Computed values

orthorhombic TaCoP$_{2}$ [Pnma] was studied in r2SCAN meta-GGA, where its mean Ta Bader volume equals 12.5 Å^3, its mean Co Bader volume equals 10.2 Å^3 and its mean P Bader volume equals 15.4 Å^3.
tetragonal MgCrRh$_{4}$In$_{2}$ [P4/mmm] was studied in r2SCAN meta-GGA, where its ρλ product along the least favorable axis equals 25.9 ×10⁻¹⁶ Ω m².
In experiments on TbH3 (P-3c1), the bulk modulus is 81 GPa (compression without pressure medium). In experiments on TbH3 (hexagonal, P-3c1), the density is 6.81 g/cm³. cubic TbH$_{3}$ [Fm$\bar{3}$m] was studied in r2SCAN meta-GGA, where its modulus of elasticity in shear equals 33.3 GPa, its Young's modulus (Y) equals 90.0 GPa, its Poisson ratio (ν) equals 0.35, its crystallographic density D$_{x}$ equals 7.75 g/cm³, its bulk modulus of elasticity equals 102 GPa and its universal elastic anisotropy (A$_{U}$) equals 88.
Within r2SCAN meta-GGA, hexagonal BaRhCu [P$\bar{6}$m2] is found to have a wavelength at the reflectance minimum of 480 nm and a reflectance at the dip minimum of 45 %.